We ran r²SCAN on Sm2ZnIn (space group P4/mmm) and found that its volume is 27.9 Å³ per atom. We ran DFT-LDA on NaF (space group I4/mmm) and found that its lowest optical phonon at the zone centre (negative if imaginary) is 103.0 cm⁻¹. We ran GGA-PBEsol on Zn4AsPN6 (space group Cm) (+2% biaxial strain in the (010) plane, other dimensions held) and found that its lowest optical phonon at the zone centre (negative if imaginary) is 120.4 cm⁻¹, its mean electronic relative permittivity is 6.055 and its long-wavelength refractive index (mean over directions) is 2.461. When Ti3FeAl4 (space group P4/mmm) is calculated with PET-OMat-S (machine-learned potential), the formation energy is -0.39 eV per atom. We ran r²SCAN on CdSiTeO6 (space group P312) and found that its formation energy is -1.78 eV per atom. When B3AlP3As (space group Pmm2) is calculated with HSE, the formation energy is -0.28 eV per atom. We ran r²SCAN on Ti2N (space group Pnnm) (in the Hf2N lattice) and found that its lowest optical phonon at the zone centre (negative if imaginary) is 98.86 cm⁻¹. When TiNbGe (space group Ima2) is calculated with GGA-PBEsol, the lowest optical phonon at the zone centre (negative if imaginary) is 127.2 cm⁻¹, the electron-phonon coupling constant λ is 0.370 and the electrons' mean free path at 300 K is 4.481 nm. We ran DFT-LDA on ScCu2 (space group P6/mmm) and found that its density of states within about 0.2 eV of the Fermi level is 0.694 states/eV per atom and its mean Fermi velocity is 4.370 10⁵ m/s. When TlPO4 (space group I-4) is calculated with GGA-PBEsol, the formation energy is -1.61 eV per atom. We ran r²SCAN on Pd4Ag (space group R-3m) (remark: without LO-TO splitting) and found that its highest zone-center phonon frequency is 208 cm⁻¹. We ran r2SCAN+D4 on InGaAlP3 (space group P6_3mc) and found that its computed smallest direct gap is 1.462 eV. When Sr2PtPd3 (space group R-3m) is calculated with r2SCAN+SOC, the density of states within about 0.2 eV of the Fermi level is 0.467 states/eV per atom. When TaW5 (space group Cmmm) (pressure: 3 GPa) is calculated with r²SCAN (remark: without LO-TO splitting), the highest zone-center phonon frequency is 225 cm⁻¹. When In3PAs2 (space group Imm2) is calculated with GGA-PBEsol, the elastic Debye temperature is 253.2 K. We ran GGA-PBEsol on YRhC2 (space group Amm2) (-2% uniaxial strain parallel to [010]) and found that its computed band gap is 0.00 eV. We ran DFT-LDA on Co8N (space group Fm-3m) and found that its volume is 9.6 Å³ per atom. When Hf2MoPt (space group P4/mmm) is calculated with TM, the density of states within about 0.2 eV of the Fermi level is 0.699 states/eV per atom and the mean Fermi velocity is 4.085 10⁵ m/s. When Pb4SSe2Te (space group Pmm2) is calculated with HSE, the formation energy is -0.53 eV per atom. We ran GGA-PBEsol on PdCuO2 (space group R-3m) and found that its bulk modulus is 180 GPa. We ran SevenNet-l3i5 (machine-learned potential) on Mg3Ru2Ag (space group P4/mmm) and found that its elastic constant C44 is 34.96 GPa and its Poisson's ratio (Hill average) is 0.354. When CaCrMnP2 (space group I-4m2) is calculated with HSE (remark: doubtful: it relaxed to a cell whose proportions differ from the given one's by over 8%), the density of states within about 0.2 eV of the Fermi level is 0.338 states/eV per atom, the spin polarisation near the Fermi level is 18.78 %, the shear modulus (Hill average) is 26.38 GPa, the Young's modulus (Hill average) is 64.23 GPa, the elastic constant C11 is 133.8 GPa and the elastic constant C12 is 13.39 GPa. In experiments on Hf3N4 (I-43d), the volume is 10.75 Å³/atom (diffraction). When Hf3N4 (space group Pnma) is calculated with Hartree-Fock+SOC, the volume is 12.7 Å³ per atom. When ScSe (space group P6_3/mmc) is calculated with OFR2, the computed band gap is 0.00 eV. We ran TM on Li2MgBr2Cl2 (space group Cmmm) and found that its computed band gap is 5.44 eV. We ran GGA-PBEsol on Nb2Ge3 (space group I4/mmm) (remark: without LO-TO splitting) and found that its highest zone-center phonon frequency is 220 cm⁻¹. We ran HSE on Nb6NiGa (space group Pm-3) and found that its formation energy is -0.11 eV per atom. When K3RbLi2Bi2 (space group Pm) is calculated with GGA-PBEsol, the volume is 37.3 Å³ per atom. We ran r²SCAN on SnGe (space group P-3m1) (pressure: 1 GPa) (remark: without LO-TO splitting) and found that its highest zone-center phonon frequency is 242 cm⁻¹. When V5Zn (space group Cmmm) is calculated with r²SCAN, the volume is 13.3 Å³ per atom. When V5Ge (space group Cmmm) (pressure: 5 GPa) is calculated with r²SCAN (remark: without LO-TO splitting), the highest zone-center phonon frequency is 343 cm⁻¹. When AgCuCdSiTe4 (space group I-4) (biaxially strained by -1% in the (110) plane) is calculated with HSE, the lattice constant c is 12.08 Å, the density is 5.778 g/cm³, the mean distance to the nearest neighbour is 2.606 Å, the shortest distance from Te to its first shell of neighbours is 2.528 Å, the longest distance from Te to its first shell of neighbours is 2.873 Å and the strain normal to the (110) plane is 0.852 %.